FeS (P4/nmm), -1% uniaxial strain along [100] by HSE06+D3(BJ) (remark: without LO-TO splitting) -> highest zone-center phonon 464 cm-1
Zn6S2Te3Se (P1) by optB86b-vdW -> electron effective mass 0.11 m_e
YBiO2S (P3m1) by r²SCAN -> electron effective mass 0.58 m_e
Zn2STe (P3m1), (11-20) biaxial strain, ε∥ = +2.4%, ε⊥ = 0 by r²SCAN -> energy relative to the unstrained cell 11.69 meV/atom, mean in-plane stress, positive in tension 3.091 GPa
indium antimonate (InSbO4) (I41/amd) by r²SCAN -> theoretical band gap 1.46 eV
ScB3As4 (P-4m2) by GFN1-xTB (tight binding) (remark: doubtful: it relaxed to a cell whose proportions differ from the given one's by over 8%; without LO-TO splitting) -> highest zone-center phonon 766 cm-1
KRbCdZn2Se4 (Cm) by GGA-PBEsol -> bulk modulus 30 GPa
Ag2CaSnCl6 (R3) by DD-RSH-CAM -> theoretical smallest direct gap 5.596 eV
Zr6C3N2 (C2/m) by r²SCAN -> mean distance from the Zr site to its 5 nearest neighbours 2.317 Å
Mg2STe (P3m1), at a pressure of 2 GPa by r²SCAN -> theoretical band gap 2.19 eV
GeClBr (C2/m), at a pressure of 4 GPa by r2SCAN+rVV10 -> volume 24.4 Å³/atom
VMnGa (I4mm) by GGA-PBEsol -> formation energy -0.26 eV/atom
Cu3AgIn (Cm) by GGA-PBEsol -> lowest optical phonon at the zone centre (negative if imaginary) 92.92 cm⁻¹
Ru3ZnAl4 (Pmmm) by r2SCAN+SOC -> volume 13.5 Å³/atom
Hg3S2Se (Immm), using the Cd3S2Se cell parameters by GGA-PBEsol -> theoretical band gap 0.00 eV
CsRb4F5 (C2/m) by r²SCAN -> formation energy -2.87 eV/atom
K2SeSO5 (P1) by MACE-MPA-0 (machine-learned potential) -> lowest optical phonon at the zone centre (negative if imaginary) 48.69 cm⁻¹
Sc2AlF9 (P-3m1) by GGA-PBEsol (remark: doubtful) -> hole mass (harmonic mean over directions) 3.131 m_e
TlPS2Se2 (C2), using the InPS2Se2 cell parameters by B1WC -> theoretical band gap 1.79 eV
NbMo2C2N (Amm2) by HISS (remark: without LO-TO splitting) -> highest zone-center phonon 672 cm-1
BaCa5HfO8 (Immm) by r²SCAN -> highest zone-centre vibration of the computed cell 605.4 cm⁻¹, energy of mixing from Ba6HfO8 and Ca6HfO8 in the Fm-3m structure 62.33 meV/atom
wurtzite CdS (P63mc), -1% uniaxial strain along [11-20] by r²SCAN -> theoretical band gap 1.59 eV [experimental value: unstrained CdS (wurtzite, P63mc): band gap = 2.42 eV (at Γ)]
Li2O (Pnma), +0.8% uniaxial strain along [100] by GGA-PBEsol (remark: without LO-TO splitting) -> highest zone-center phonon 666 cm-1 [experimental value: unstrained Li2O (antifluorite, Fm-3m): highest zone-centre phonon = 520 cm⁻¹ (powder, Raman spectroscopy)]
Ba2AgAuO4 (C2/m) by MACE-MPA-0 (machine-learned potential) -> formation energy -1.57 eV/atom